{"compound": "epsilon-Ti2N", "space_group": "P42/mnm", "method": "DFT-r2SCAN", "formation energy [eV/atom]": -1.5, "lab value": "formation enthalpy = -397.4 kJ/mol (handbook value quoted as experimental)"}
{"compound": "triclinic BaSi7P10", "space_group": "P1", "system": "+1.6% biaxial (001) strain at constant perpendicular cell length", "method": "PBE0", "computed band gap [eV]": 2.1}
{"compound": "hexagonal NbNi7", "space_group": "P-6m2", "method": "DFT-r2SCAN", "bulk modulus [GPa]": 226}
{"compound": "tetragonal Hf2RhAu3", "space_group": "P4mm", "method": "PET-MAD-S 1.6 (machine-learned potential)", "elastic constant C44 [GPa]": 67.08, "Poisson's ratio (Hill average)": 0.360}
{"compound": "monoclinic Rb2SrCaAsP", "space_group": "Pm", "system": "+3% [100] uniaxial strain", "method": "DFT-HSE06", "computed smallest direct gap [eV]": 1.902, "hole mass (harmonic mean over directions) [m_e]": 1.202, "energy relative to the unstrained cell [meV/atom]": 2.636, "uniaxial stress, positive in tension [GPa]": 0.774}
{"compound": "Ba2CdSe2F2", "space_group": "P-4m2", "method": "DFT-r2SCAN", "median energy of the optical transitions [eV]": 6.063}
{"compound": "monoclinic In4AlN3As2", "space_group": "Cm", "system": "+2% [010] uniaxial strain", "method": "DFT-r2SCAN", "density of states within about 0.2 eV of the Fermi level [states/eV per atom]": 0.051, "energy relative to the unstrained cell [meV/atom]": 2.375, "uniaxial stress, positive in tension [GPa]": 2.120}
{"compound": "Fe2PbSi", "space_group": "P4/mmm", "method": "PBEsol+SOC", "density of states within about 0.2 eV of the Fermi level [states/eV per atom]": 0.789, "largest spin moment on one atom [μB]": 1.743, "largest orbital moment on one atom, in size [μB]": 0.070}
{"compound": "TiZrVTe6", "space_group": "Cm", "system": "-0.8% biaxial strain in the (001) plane", "method": "r2SCAN+rVV10", "volume [Å³/atom]": 28}
{"compound": "C4H6AuF6N2P", "space_group": "Pa-3", "system": "+2% uniaxial strain along [110]", "method": "r2SCAN+D3(BJ)", "uniaxial stress, positive in tension [GPa]": 0.249}
{"compound": "trigonal AgAuNiSn", "space_group": "P3m1", "system": "at 2.5 GPa", "method": "rSCAN", "density of states within about 0.2 eV of the Fermi level [states/eV per atom]": 0.349, "mean Fermi velocity [10⁵ m/s]": 6.442}
{"compound": "orthorhombic Ni2CuIn5", "space_group": "Imm2", "method": "DFT-r2SCAN", "volume [Å³/atom]": 20}
{"compound": "cubic Lu4AsP3", "space_group": "Pm-3m", "method": "DFT-r2SCAN", "computed band gap [eV]": 0.0}
{"compound": "TlFeH6", "space_group": "R-3", "method": "PBEsol+DMFT", "remark": "not the ground state", "largest lasting moment of a d shell in the paramagnet [μB]": 2.286, "largest instantaneous moment of a d shell [μB]": 2.533}
{"compound": "Ti2MoPd", "space_group": "P4/mmm", "method": "optB88-vdW", "volume [Å³/atom]": 16}
{"compound": "orthorhombic Cu2GeSSe2", "space_group": "Cmc21", "method": "DFT-r2SCAN", "density [g/cm³]": 5.288, "mean distance to the nearest neighbour [Å]": 2.300, "lattice constant a [Å]": 11.58, "lattice constant b [Å]": 6.660, "lattice constant c [Å]": 6.348, "mean distance from the Cu site to its 4 nearest neighbours [Å]": 2.377}